How well do first-principles methods describe KLaP2S6 (P21/c)?

### Volume
| source | value | notes |
|---|---|---|
| r2SCAN+rVV10 | 24.01 Å³/atom | calculated |
| DFT (r2SCAN) | 24.81 Å³/atom | calculated |
| measured | 24.10 Å³/atom | 169 K, diffraction |